First-principles data

## LaBiOS2 (No. 31)
HSE06 results
computed lowest direct bandgap: 1.31 eV
measured: LaBiOS2 (layered BiS2-type, P4/nmm): band gap 1.1 eV (ceramic, 300 K, ultraviolet photoemission)

## BiSc3Ti5O16 (No. 12), NM calculation
r2SCAN results
computed lowest direct bandgap: 2.64 eV